| formula | space group | case | theory | remark | result | experiment |
|---|---|---|---|---|---|---|
| Hf4GeC2S | P-6m2 | - | PET-OMat-S (machine-learned potential) | - | V/N 15.5 Å³ per atom | - |
| HfNiPb | F-43m, No. 216 | - | r2SCAN0 | - | calculated band-gap energy 0.97 eV | - |
| ordered Cs1.5K0.5Se | P-4m2, No. 115 | - | r2SCAN-L | - | E_f -1.20 eV/atom | - |
| Ca3GeO5 | P-43m, No. 215 | - | TM | - | hole conductivity effective mass (directional harmonic mean) 2.212 mₑ | - |
| YNbO4 | P2/c | - | MACE-MPA-0+D3(BJ) (machine-learned potential) | - | V/N 12.5 Å³ per atom | YNbO4 (C2/c): volume = 12.22 Å³/atom (diffraction) |
| NaCaBi | F-43m, No. 216 | - | HSE06 hybrid DFT | - | calculated band-gap energy 1.54 eV | - |
| Ti2RuZn | P4/mmm, No. 123 | +2% uniaxial strain along [001] | PET-OMAD-S (machine-learned potential) | without LO-TO splitting | ω_max(Γ) 291 cm⁻¹ | - |
| BaSrBi2O2Te3 | Cm, No. 8 | - | HSE06 hybrid DFT | - | average distance from the Te site to its first coordination shell 3.368 angstrom | - |